[r²SCAN50] Cr1 F6 Sb1 (space group #148): calculated band gap E_g = 8.11 eV
[PET-OMat-S (machine-learned potential)] MgF2 (space group Pa-3), at 4 GPa: mean atomic volume = 10.1 Å³ per atom; vs measured: MgF2 (P42/mnm) at ambient pressure: volume 10.88 Å³/atom (diffraction)
[GFN1-xTB (tight binding)] Si3CGe2 (space group I-4m2), -2.4% uniaxial strain along [110]: lowest zone-center optical phonon frequency (negative if imaginary) = 84.19 cm⁻¹
[HSE06] ScIn2N3 (space group P3m1): calculated band gap E_g = 1.62 eV
[r²SCAN] double perovskite Ba2LuTaO6 (remark: doubtful: the cell's symmetry or starting geometry may have kept it from a lower structure; without LO-TO splitting): highest optical phonon frequency at Γ = 825 cm⁻¹
[PBEsol] Ga3PAs2 (space group P3m1), +1% uniaxial strain along [0001]: mean atomic volume = 21.9 Å³ per atom
[r²SCAN] Ag1 Ga2 Hf1 (space group #123): lowest zone-center optical phonon frequency (negative if imaginary) = 85.89 cm⁻¹
[PET-MAD-S 1.6 (machine-learned potential)] ordered Ta0.5Nb0.5Pt (space group #12), (001) biaxial strain, ε = +2.4% (remark: without LO-TO splitting): highest optical phonon frequency at Γ = 227 cm⁻¹
[MS2] Rh1 Zn7 (space group #225): mean atomic volume = 13.5 Å³ per atom
[PBEsol] Zn5S4Se (space group R3m): lowest zone-center optical phonon frequency (negative if imaginary) = 43.07 cm⁻¹, mean high-frequency relative permittivity = 6.356, static refractive index n(0) averaged over directions = 2.521, optical anisotropy Δn (n_e − n_o) = -0.006
[PBEsol+DMFT] Hf1 Ni1 Sc1 (space group #129), lattice fixed to that of YHfNi: calculated band gap E_g = 0.00 eV
[PBEsol] Bi2 S6 Sb1 Sc1 (space group #1): mean high-frequency relative permittivity = 11.30, static refractive index n(0) averaged over directions = 3.362
[PBEsol] TiCrRu2Ir4 (space group P4/mmm): formation energy per atom = -0.36 eV atom⁻¹
[PET-OMat-S (machine-learned potential)] Ag1 K1 Mg1 Te2 (space group #119): second-order elastic constant C44 = 2.39 GPa, Hill-averaged Poisson ratio = 0.355, longitudinal sound velocity v_l (polycrystalline) = 2.513 km/s, polycrystalline shear wave velocity = 1.192 km/s, Debye temperature Θ_D from the average sound velocity = 126.1 K
[HSE06] Ga1 Nb1 (space group #63): polycrystalline shear wave velocity = 3.008 km/s, Debye temperature Θ_D from the average sound velocity = 394.2 K
[r²SCAN50] As1 Ca2 Li1 O1 (space group #123), lattice fixed to that of LiCa2PO: calculated band gap E_g = 3.21 eV
[HSE06] ZrTaNiSi3 (space group Amm2) (remark: without LO-TO splitting): highest optical phonon frequency at Γ = 391 cm⁻¹
[HSE06] Lu2Si2O7 (space group Fd-3m): mean atomic volume = 9.8 Å³ per atom; vs measured: Lu2Si2O7 (C2/m): volume 12.51 Å³/atom (293 K, diffraction)
[PBEsol] Ca2 N2 Sr1 (space group #164): Debye temperature Θ_D from the average sound velocity = 368.6 K
[HSE06] Al2 C2 Sr1 (space group #164): calculated minimum direct band gap = 2.147 eV
[MS2] Y1 Zn2 (space group #227): calculated band gap E_g = 0.00 eV
[HSE06] InGa2P3 (space group I-4m2), -1.5% biaxial strain in the (001) plane: calculated minimum direct band gap = 2.182 eV
[MACE-MPA-0 (machine-learned potential)] N1 V2 Zn1 (space group #194) (remark: without LO-TO splitting): highest optical phonon frequency at Γ = 495 cm⁻¹
[r²SCAN+D3(BJ)-ATM] ZnSeF (space group C2), +2.4% biaxial strain in the (001) plane: strain energy per atom = 4.415 meV/atom, avg. in-plane stress (+ = tension) = 1.404 GPa